formula  space group  theory  result  experiment
Au₃PoO₆  C2/m  r²SCAN  electron density of states mass 3.0 m_e; effective density of conduction states at 300 K 1.3e+20 per cm³; distance to the next conduction band of its spin 0.12 eV; hole mass 0.65 m_e; hole density of states mass 3.9 m_e; effective density of valence states at 300 K 1.9e+20 per cm³  -
rock-salt PbTe  Fm-3m  r²SCAN+rVV10  bulk over shear modulus 1.63; longitudinal sound speed 3.16 km/s; transverse sound speed 1.84 km/s; mean sound speed 2.04 km/s; Debye temperature 187 K; minimum lattice thermal conductivity 0.36 W/(m K)  longitudinal speed of sound 2807 m/s, transverse speed of sound 1559 m/s, mean speed of sound 1.814 km/s (polycrystal, 295 K, ultrasonic pulse-echo), Debye temperature 130 K (calorimetric)
LuFe₅P₃  Pnma  r²SCAN  mean Bader charge (Lu) 1.67 e; mean Bader charge (Fe) 0.41 e; mean Bader charge (P) -1.23 e  -
LaRh₂Al₃  P6/mmm  r²SCAN  states at the Fermi level per eV per atom of its element (La 5d) 0.76; states at the Fermi level per eV per atom of its element (La 4f) 0.070; states at the Fermi level per eV per atom of its element (Rh 4d) 0.48; states at the Fermi level per eV per atom of its element (Al 3p) 0.42  -